{"compound": "Eu2PdTl", "space_group": "P4/mmm", "method": "the free ion's multiplets", "μ_eff (free f ion, 300 K) [μB]": 7.9}
{"compound": "SrAg2Ge2 (strontium silver germanide)", "space_group": "I4/mmm, No. 139", "method": "r²SCAN", "theoretical density [g/cm³]": 6.93, "energy relative to competing phases [meV per atom]": -3, "cohesive energy [eV per atom]": 3.42, "total DOS at the Fermi energy [per eV per atom]": 0.29}
{"compound": "Ag3Mn2F7", "space_group": "I4/mmm", "method": "r²SCAN+U", "net spin moment [Bohr magnetons per atom]": 0.0}
{"compound": "MgV2Cl6 (magnesium vanadium chloride)", "space_group": "R3, No. 146", "method": "r²SCAN+U", "net spin moment [Bohr magnetons per atom]": 0.7}
{"compound": "lithium calcium borate", "space_group": "P-6, No. 174", "method": "r²SCAN", "theoretical density [g/cm³]": 2.60, "energy relative to competing phases [meV per atom]": 37, "cohesive energy [eV per atom]": 5.90}
{"compound": "RbY2AsS2", "space_group": "P-3m1, No. 164", "method": "r²SCAN", "V/N [Å^3/atom]": 27}
{"compound": "P2S18", "space_group": "C2, No. 5", "method": "r²SCAN+D4", "calculated VBM–CBM gap [eV]": 2.4}
{"compound": "CrV3O4 (chromium vanadium oxide)", "space_group": "Fmm2, No. 42", "method": "r²SCAN+rVV10", "remark": "the magnetic order is undecided", "net spin moment [Bohr magnetons per atom]": 0.0}
{"compound": "intermetallic Y2Mn3Fe", "space_group": "R-3m, No. 166", "method": "r²SCAN", "net spin moment [Bohr magnetons per atom]": 0.0}
{"compound": "LiMn2AsTe", "space_group": "P4/nmm, No. 129", "method": "r²SCAN+rVV10", "theoretical density [g/cm³]": 4.79, "energy relative to competing phases [meV per atom]": 27, "cohesive energy [eV per atom]": 3.46}
{"compound": "magnesium silicide", "space_group": "I4/mmm, No. 139", "method": "GGA-PBE", "E_f [eV per atom]": 0.1, "experiment": "Mg2Si (Fm-3m): formation enthalpy -67 kJ/mol"}
{"compound": "KAgTe (potassium silver telluride)", "space_group": "I4_1/amd, No. 141", "method": "GGA-PBE", "net spin moment [Bohr magnetons per atom]": 0.0}